Computed values

Be3N2 (P63/mmc) by PET-OMAD-S (machine-learned potential) => volume 7 Å³/atom; vs observed: Be3N2 (Ia-3): volume = 6.75 Å³/atom (diffraction)
tetragonal Ba3SrIn4N4 (I4mm, tetragonal) by r2SCAN meta-GGA => density of states within about 0.4 eV of the Fermi level 0.206 states/eV per atom, highest zone-centre vibration of the computed cell 583.6 cm⁻¹, energy of mixing from SrInN and BaInN in the P4/nmm structure 14.34 meV/atom